{"formula": "GaSb", "case": "slab cut parallel to the (100) plane, about 14 Å thick, with phosphorus in place of the outermost antimony", "xc": "vdW-DF3-opt1", "DOS within ~0.2 eV of EF [states/eV per atom]": 0.413}
{"formula": "tetragonal YbAu2", "sg": "I4/mmm", "xc": "DFT-PBEsol", "V/N [A^3/atom]": 20.1, "experiment": "volume = 19.54 Å³/atom (diffraction)"}
{"formula": "Sc3Se2S", "sg": "Immm", "case": "(001) surface, 5.7 Å film", "xc": "HISS", "vacuum work function [eV]": 2.91}
{"formula": "orthorhombic Cu3NiAl6", "sg": "Amm2", "xc": "EAM (force field)", "remark": "doubtful: it relaxed to a cell whose proportions differ from the given one's by over 8%", "Hill shear modulus [GPa]": 35.94, "modulus of elasticity (Hill average) [GPa]": 96.26, "frequency of the highest optical mode at Γ in the computed cell [cm-1]": 300.8, "νH": 0.339, "longitudinal sound speed in the polycrystalline material [km s⁻¹]": 5.673, "vt (polycrystal) [km s⁻¹]": 2.799}
{"formula": "Au2Al", "case": "(001) film, about 11 Å thick, with Ag for the outermost Au", "xc": "DFT-r2SCAN", "vacuum work function [eV]": 3.91}
{"formula": "monoclinic ordered Ta0.5Nb0.5As0.5P0.5", "sg": "Cc", "case": "point defect Pb_As (site 1 of 2), sublattice concentration 1/8", "xc": "N12", "substitution energy E_sub [eV]": 3.78}
{"formula": "IrNiO4", "case": "slab cut parallel to the (001) plane, ca. 10 Å thick, in the ordered crystal's own setting, outermost O sites occupied by N", "xc": "DFT-HSE06", "total magnetic moment per atom [μB/atom]": 0.17}
{"formula": "TiPd", "sg": "P4/mmm", "xc": "r²SCAN+rVV10", "DOS within ~0.4 eV of EF [states/eV per atom]": 1.109}
{"formula": "trigonal Ga5AlP2Sb4", "sg": "P3m1", "case": "point defect Cd_Al, sublattice concentration 1/4", "xc": "DFT-r2SCAN", "remark": "doubtful: the moment doesn't fit the electron count, so bands are partly filled on this k-mesh", "total magnetic moment per cell [μB]": 0.777, "highest spin moment of any atom [μB]": 0.080}
{"formula": "KLi2Sb", "sg": "Pmmn", "xc": "WC", "remark": "doubtful: it includes the strain energy of another functional's geometry", "enthalpy of formation [eV atom⁻¹]": -0.58}
{"formula": "PuSb", "sg": "Fm-3m", "case": "(001) surface, 12.3 Å film", "xc": "DFT-r2SCAN", "vacuum work function [eV]": 4.10}
{"formula": "wurtzite-derived CdGeN2", "xc": "DFT-HSE06", "density ρ [g/cm3]": 6.751, "average distance from each atom to its closest neighbor [Å]": 1.951, "unit-cell parameter a [Å]": 5.620, "length of lattice vector b [Å]": 6.880, "c [Å]": 5.422, "average distance from Cd to its 4 nearest neighbors [Å]": 2.268}
{"formula": "monoclinic Ca2Cu2Sn", "sg": "C2/c", "xc": "MACE-MPA-0 (machine-learned potential)", "compression modulus [GPa]": 42}
{"formula": "tetragonal Fe2Al (100) surface", "sg": "I4/mmm", "case": "4.3 Å slab", "xc": "DFT-PBEsol", "E_surf [J m-2]": 2.65}
{"formula": "orthorhombic Zr2TiGeO8", "sg": "Cmmm", "case": "point defect N_O (next to 1 Ge and 2 Zr), sublattice concentration 1/32", "xc": "r²SCAN+D3(BJ)", "remark": "doubtful: it includes the strain energy of another functional's geometry", "substitution energy E_sub [eV]": 5.02}
{"formula": "cubic Hf2CuGa", "sg": "Fm-3m", "xc": "r²SCAN-L", "remark": "doubtful: it includes the strain energy of another functional's geometry", "enthalpy of formation [eV atom⁻¹]": -0.27}
{"formula": "triclinic Zn6SiGe2O12", "sg": "P1", "xc": "MACE-MPA-0 (machine-learned potential)", "compression modulus [GPa]": 107}
{"formula": "tetragonal MgTiRh4Zn2", "sg": "P4/mmm", "case": "point defect Ga_Zn (site 1 of 2), sublattice concentration 1/8", "xc": "WC", "DOS within ~0.4 eV of EF [states/eV per atom]": 0.382}
{"formula": "tetragonal ScRhAu2", "sg": "P4/mmm", "case": "point defect V_Sc×, 32-atom host supercell", "xc": "r²SCAN+SOC", "DOS within ~0.4 eV of EF [states/eV per atom]": 0.364}
{"formula": "orthorhombic CaAg2GeS4", "sg": "I222", "xc": "DFT-PBEsol", "V/N [A^3/atom]": 21.0}
{"formula": "monoclinic TiAsS4", "sg": "P2/m", "case": "two-dimensional structure, number of layers: 1", "xc": "rev-vdW-DF2", "energy of cleavage [J m-2]": 0.34}
{"formula": "monoclinic ScSeS", "sg": "P2_1", "xc": "MACE-MPA-0 (machine-learned potential)", "compression modulus [GPa]": 52}
{"formula": "Ge3AsP2", "sg": "C2/m", "case": "sheet, 1 layer", "xc": "DFT (LDA)", "computed E_gap [eV]": 1.59}
{"formula": "tetragonal La2YNi2B2N3 (100) surface", "sg": "I4/mmm", "case": "3.6 Å slab", "xc": "DFT-PBEsol", "remark": "doubtful", "DOS within ~0.2 eV of EF [states/eV per atom]": 0.459}
{"formula": "Cd2Zn3S5", "sg": "Cm", "xc": "HISS", "computed E_gap [eV]": 3.14}
{"formula": "trigonal CoNiCu6 (11-20) surface", "sg": "P3m1", "case": "6.2 Å slab", "xc": "DFT-r2SCAN", "DOS within ~0.2 eV of EF [states/eV per atom]": 0.487, "spin polarization near the Fermi level [%]": -41.22, "highest spin moment of any atom [μB]": 2.093}
{"formula": "orthorhombic VMo11 (001) surface", "sg": "Immm", "case": "19.8 Å slab", "xc": "DFT-r2SCAN", "average distance from each atom to its closest neighbor [Å]": 2.670, "film thickness (nucleus to nucleus) [Å]": 17.59, "minimum interatomic distance [Å]": 2.613}
{"formula": "tetragonal RbCaF3 (100) surface", "sg": "P4/mbm", "case": "12.5 Å slab", "xc": "GW (G₀W₀@PBEsol)", "remark": "doubtful", "computed E_gap [eV]": 9.65, "experiment": "bulk RbCaF3 (perovskite, Pm-3m): band gap = 10.8 eV (impurity luminescence excitation spectrum)"}
{"formula": "monoclinic Sn3PtS8", "sg": "P2/m", "case": "two-dimensional structure, 2 monolayers", "xc": "HSE06+D3", "computed Eg (direct) [eV]": 2.630}
{"formula": "trigonal YScSb2", "sg": "P-3m1", "xc": "MACE-MPA-0 (machine-learned potential)", "compression modulus [GPa]": 55}
{"formula": "monoclinic Au9Sn", "sg": "C2/m", "xc": "DFT-PBEsol", "unit-cell parameter a [Å]": 9.325, "length of lattice vector b [Å]": 4.151, "c [Å]": 9.080, "density ρ [g/cm3]": 17.88, "average distance from each atom to its closest neighbor [Å]": 2.872, "lattice angle β of the conventional cell [°]": 91.79}
{"formula": "Cs2AcYTe4", "sg": "Imm2", "xc": "DFT-PBEsol", "enthalpy of formation [eV atom⁻¹]": -1.42}